Computed values

formula & symmetry & case & functional & remark & highest-frequency Γ mode without LO–TO splitting [1/cm] & experiment \\
\hline
monoclinic ordered P2Se0.5S2.5 & No. 8 & at a pressure of 2 GPa & PBE+D3(BJ) & without LO-TO splitting & 429 & - \\
orthorhombic MgGa2GeN4 & No. 25 & (001) biaxial strain, ε = +2% & PET-MAD-S 1.6 (machine-learned potential) & without LO-TO splitting & 760 & - \\
tetragonal BaZrIn3Sn3 & No. 99 & - & SevenNet-0 (machine-learned potential) & doubtful: it relaxed to a cell whose proportions differ from the given one's by over 8%; without LO-TO splitting & 112 & - \\
3R-indium monoselenide & - & - & PBE+D3(BJ) & without LO-TO splitting & 222 & highest zone-centre phonon = 227 cm⁻¹ (gamma (layered), Raman) \\